* SrNi2B2N (I4/mmm): AM05 volume 11.0 Å³/atom
* B2 CoSi, -1.5% (001) biaxial strain: r²SCAN lowest q = 0 optical phonon frequency ν_opt (minus sign if imaginary) 296.0 cm⁻¹
* ordered Sn0.5Ge0.5 (P-6m2, no. 187): r²SCAN volume 28.8 Å³/atom
* Mg2CdZn2O5 (Imm2, no. 44): PBEsol me* 0.22 m0
* Lu4PAsBi2 (P2/m, no. 10): r2SCAN+SOC volume 25.3 Å³/atom
* RuRhPtAl3 (Amm2, no. 38), -3% (001) biaxial strain: r²SCAN theoretical band gap Eg 0.00 eV
* Sr2AuSb (Amm2, no. 38): PET-OMAD-S (machine-learned potential) G_VRH 21.01 GPa, modulus of elasticity (Hill average) 53.82 GPa, total-energy difference E − E_Fm-3m 28.89 meV/atom, Poisson's ratio (Hill) 0.281, polycrystalline longitudinal sound velocity 3.214 km/s, transverse acoustic velocity vT in polycrystalline form 1.775 km/s
* Mg2OS (Pmmn, no. 59), (001) biaxial strain, ε∥ = +1.6%, ε⊥ = 0: DD-PBE0 theoretical band gap Eg 4.66 eV
* AgPbP (R3m, no. 160): HSE06 (remark: without LO-TO splitting) highest Γ-point phonon frequency 366 cm⁻¹
* LuBiO4 (P2/c): AM05 (remark: doubtful) E_f -1.97 eV/atom
* Sn4SSe2Te (R3m, no. 160): SOGGA11 volume 26.1 Å³/atom
* LiNbOsPb (F-43m, no. 216): HSE03 theoretical band gap Eg 0.87 eV
* Ga3P2Sb (P-4m2, no. 115): r2SCANh theoretical band gap Eg 1.24 eV [expt.: Ga3P2Sb (alloy, F-43m): band gap = 1.65 eV (film)]
* SrTiO3 (P2_1/m, no. 11): r²SCAN static dielectric constant ε0 9.9 [expt.: SrTiO3 (cubic, Pm-3m): static permittivity = 310]
* In4Si3GeO14 (P1, no. 1): HSE06 (remark: doubtful: the cell and its end members may not have kept one structure) energy of mixing ΔE_mix (reference states: In2Si2O7 and In2Ge2O7, both in space group P21/c) 3.917 meV/atom
* W2GeSi3 (P4/mmm): BEEF-vdW E_f -0.18 eV/atom